Q: What does AM05 give for α-BeSO4?
A: The calculated least direct gap is 7.21 eV.

Task: estimate the vdW-DF-cx result for Cu3Au-type PdCu3.
Answer: lattice constant a 3.669 Å
Experiment gives it a = 3.722 Å (L1_2).

Q: What does DD-RSH-CAM with spin-orbit coupling give for rubidium gold chloride (RbAuCl4) (C2/c) (at the r2SCAN+rVV10 geometry)?
A: The calculated band gap is 4.85 eV.
Experimentally, it has an optical gap of 2.37 eV (layered ABX4 type, monoclinic, powder absorption spectroscopy).

Q: What does r²SCAN+D3 give for spinel LiTi2O4 (Fd-3m)?
A: The longitudinal speed of sound is 7.99 km/s, the transverse speed of sound is 4.42 km/s and the Debye temperature is 669 K.
In the lab, LiTi2O4 (Fd-3m) shows a Debye temperature of 657 K (normal spinel, ceramic, calorimetric, specific heat).

Q: What does PBE+D3 give for TiFe (Pm-3m)?
A: The spin moment of Ti is 0.00 μB and the spin moment of Fe is 0.00 μB.

Task: estimate the PBE+D3 result for magnetite (Fe3O4) (remark: D3 may have made this false).
Answer: elastic constant C33 238 GPa, elastic constant C44 59.9 GPa and elastic constant C66 59.9 GPa
Measurements on Fe3O4 (Fd-3m) find a C44 of 95.5 GPa (magnetite, spinel, single crystal, 298 K).

Task: estimate the DFT-r2SCAN result for potassium niobium oxide (KNb3O8) (Cmcm).
Answer: formation energy -2.85 eV/atom

Q: What does LC-ωPBE give for Cu2MgSiS4 (Pmn21) (r²SCAN-relaxed geometry)?
A: The calculated band gap is 8.06 eV.
Experiment gives Cu2MgSiS4 (Pmn21) an optical gap of 3.2 eV (at an unstated temperature, by diffuse reflectance).

Q: What does r²SCAN+D3 give for permingeatite (Cu3SbSe4)?
A: The lattice constant a is 5.629 Å and the lattice constant c is 11.214 Å.
When it is measured, a = 5.654, c = 11.256 Å (298 K).

Q: What does revPBE+D3 give for Ba3Ta2Se9 (P21/c)?
A: The calculated least direct gap is 1.10 eV.
In experiments on Ba3Ta2Se9 (P21/c), the band gap is 1.6 eV (monoclinic Ba3TM2Se9 type, powder, 298 K, UV-vis diffuse reflectance).

Task: estimate the r²SCAN0 result for Ce3Ga3Ge2O10S3 (P-62c).
Answer: calculated band gap 4.50 eV

Task: estimate the CAM-B3LYP result for AgBiP2S6 (P-1) (at the r2SCAN+rVV10 geometry).
Answer: calculated band gap 4.54 eV
Experiment gives AgBiP2S6 (P-1) a band gap of 1.7 eV (powder, 295 K, diffuse reflectance).

Task: estimate the revPBE result for the Ho-Ir compound HoIr2 (Fd-3m).
Answer: formation energy -0.81 eV/atom

Task: estimate the r²SCANh result for hcp Y.
Answer: net magnetic moment 0.75 μB/atom

Task: estimate the PBE+D3 result for scandium fluoride (ScF3) (Pm-3m).
Answer: elastic constant C33 241 GPa, elastic constant C44 18.1 GPa and elastic constant C66 18.1 GPa

Task: estimate the HSE06+D3 result for gallium chloride (GaCl3) (C2/m).
Answer: calculated band gap 5.66 eV

Task: estimate the DFT-HSE06 result for ZrS3 (P21/m) (remark: the highest of several in any direction).
Answer: LO phonon at Γ 559 cm⁻¹

Q: What does DFT (LDA) give for the Cs-Ti-Bi compound CsTi3Bi5 (P6/mmm)?
A: The volume is 28.5 Å³/atom.

Q: What does DFT-PBE give for calciotantite (CaTa4O11)?
A: The formation energy is -2.94 eV/atom.

Q: What does DFT-PBEsol give for Na3MoO4Cl (P4/nmm)?
A: The formation energy is -2.04 eV/atom.

Task: estimate the HSE06+D3 result for potassium oxide (K2O2) (Cmce).
Answer: calculated band gap 4.23 eV

Q: What does r²SCAN0 give for tetragonal Mo5Si3 (I4/mcm)?
A: The formation energy is -0.42 eV/atom.
In experiments on Mo5Si3 (I4/mcm), the formation enthalpy is -285 kJ/mol (298 K).

Q: What does DFT (LDA) give for cesium arsenide (Cs3As) (P63cm)?
A: The lattice constant a is 10.330 Å and the lattice constant c is 10.837 Å.
Measurements on Cs3As (P63cm) find a = 10.783, c = 11.147 Å (293 K, diffraction).

Task: estimate the RPBE result for SrC2-I.
Answer: volume 20.1 Å³/atom
As measured, it has a volume of 19.09 Å³/atom (diffraction).